Simulation summary

1. As$_{2}$LiNi$_{2}$ (I4/mmm): DFT (r2SCAN) volume 15.2 Å³/atom
2. Li2IrCuZn2 (P-3m1): DFT (r2SCAN) volume 13.1 Å³/atom
3. Na2PtC2 (P-3m1): r2SCAN+rVV10 volume 17.7 Å³/atom
4. elpasolite BiF$_{6}$NaRb$_{2}$: HSEsol volume 17.9 Å³/atom; vs experiment: volume = 18.24 Å³/atom (diffraction)
5. AsKMn$_{4}$S$_{3}$ (I4mm): DFT (r2SCAN) volume 21.9 Å³/atom
6. Au$_{2}$Eu (Imma): DFT (r2SCAN) volume 23.5 Å³/atom
7. VOF (vanadium(III) oxyfluoride) (Pmmn): r2SCAN+rVV10 volume 10.7 Å³/atom
8. CrNa$_{2}$O$_{2}$ (P2$_{1}$/m): DFT (r2SCAN) volume 13.6 Å³/atom
9. FeN (iron mononitride) (P4$_{2}$/mmc): DFT (r2SCAN) volume 10.3 Å³/atom; vs experiment: FeN (F-43m): volume = 9.99 Å³/atom (diffraction)
10. ScWCl6 (Fm-3m): r2SCAN+rVV10 volume 29.1 Å³/atom
11. CsI$_{6}$RbSc$_{2}$ (P6$_{3}$/mmc): r2SCAN+rVV10 volume 39.6 Å³/atom
12. Na6(SO4)2ClF (Fm-3m): hybrid DFT (HSE06) volume 14.3 Å³/atom; vs experiment: volume = 14.19 Å³/atom (diffraction)
13. BHfNRe (Cmcm): DFT (PBE) volume 10.9 Å³/atom
14. BaLaO$_{6}$ScTc (R3): DFT (r2SCAN) volume 13.3 Å³/atom
15. Ni$_{2}$NpSi$_{2}$ (I4/mmm): DFT (r2SCAN) volume 15.1 Å³/atom
16. Sr2Nb5O10 (Amm2): DFT (r2SCAN) volume 13.8 Å³/atom